Crystal, Symmetry, System, Theory, Result, experiment
MnP-type NiSi, Pnma, -, DFT-r2SCAN, cell parameter a 5.122 Å; lattice constant b 3.342 Å; lattice parameter c 5.559 Å; ρ 6.056 g/cc; mean nearest-neighbour distance 2.263 Å; minimum nearest-neighbour distance for Ni 2.263 Å, "a = 5.182, b = 3.334, c = 5.619 Å (powder X-ray diffraction, on the paper's own axes), density = 5.86 g/cm³ (B31 (MnP type))"
trigonal Ca₂In₂S₅, #164, -, HSE06+D3, cell parameter a 4.016 Å; lattice parameter c 16.26 Å; ρ 3.437 g/cc; mean nearest-neighbour distance 2.544 Å; minimum first-shell distance around In 2.360 Å; largest In–ligand distance in the first coordination shell 2.538 Å, -
orthorhombic Mo₃AlGa₂Sb₃, #42, -1.6% biaxial strain in the (100) plane, DFT-r2SCAN, cell parameter a 4.921 Å; lattice constant b 14.44 Å; lattice parameter c 8.464 Å; ρ 9.049 g/cc; mean nearest-neighbour distance 2.738 Å; minimum first-shell distance around Sb 2.726 Å, -
tetragonal InB₃N₄, #115, -, DFT-r2SCAN, cell parameter a 2.726 Å; lattice parameter c 8.364 Å; ρ 5.429 g/cc; mean nearest-neighbour distance 1.665 Å, -
Mo2GaC, R3m, -, DFT-r2SCAN, cell parameter a 3.022 Å; lattice parameter c 19.93 Å; ρ 8.649 g/cc; mean nearest-neighbour distance 2.270 Å; minimum nearest-neighbour distance for Mo 2.113 Å, Mo2GaC (P63/mmc): density = 8.79 g/cm³ (theoretical density from lattice parameters)
Cs2AuAs, Cmcm, -, DFT-r2SCAN, cell parameter a 11.14 Å; lattice constant b 7.818 Å; lattice parameter c 6.797 Å; ρ 6.035 g/cc; mean nearest-neighbour distance 3.099 Å; minimum first-shell distance around As 2.502 Å, -
zircon (ZrSiO₄), -, -1% biaxial strain in the (110) plane, DFT-r2SCAN, cell parameter a 6.630 Å; lattice parameter c 5.936 Å; ρ 4.667 g/cc; mean nearest-neighbour distance 1.706 Å; minimum first-shell distance around O 1.620 Å; largest O–ligand distance in the first coordination shell 1.620 Å, "unstrained ZrSiO4 (zircon, I41/amd): a = 6.604, c = 5.979 Å (synthetic), density = 4.5 g/cm³ (approximate theoretical density)"
monoclinic CdGeAs₂, #5, -, DFT-r2SCAN, cell parameter a 5.753 Å; lattice constant b 5.748 Å; lattice parameter c 6.139 Å; ρ 5.479 g/cc; mean nearest-neighbour distance 2.516 Å; mean interatomic distance between cadmium and its 4 nearest neighbouring atoms 2.614 Å, "CdGeAs2 (I-42d): density = 5.58 g/cm³ (single crystal, 298 K)"
hexagonal Ti₂RuPdGa₂, #187, at 12 GPa, DFT-PBEsol, cell parameter a 4.292 Å; lattice parameter c 5.135 Å; ρ 8.973 g/cc; mean nearest-neighbour distance 2.465 Å; mean Ru-site bond distance (CN = 11) 2.649 Å, -
ScInAl2N4, P-4m2, at 7.5 GPa, DFT-r2SCAN, cell parameter a 3.238 Å; lattice parameter c 9.236 Å; ρ 4.627 g/cc; mean nearest-neighbour distance 1.944 Å; minimum first-shell distance around Sc 2.060 Å; largest Sc–ligand distance in the first coordination shell 2.060 Å, -
SnO, Pmn21, -2% biaxial strain in the (001) plane, r2SCAN+rVV10, cell parameter a 3.237 Å; lattice constant b 5.642 Å; ρ 5.919 g/cc; mean nearest-neighbour distance 2.115 Å; minimum first-shell distance around O 2.115 Å; largest O–ligand distance in the first coordination shell 2.115 Å, "unstrained SnO (tetragonal, PbO (red) type, P4/nmm): density = 6.4 g/cm³ (X-ray)"
In4GeS3, I4/mmm, -, DFT-r2SCAN, cell parameter a 5.620 Å; lattice parameter c 11.21 Å; ρ 5.892 g/cc; mean nearest-neighbour distance 2.792 Å, -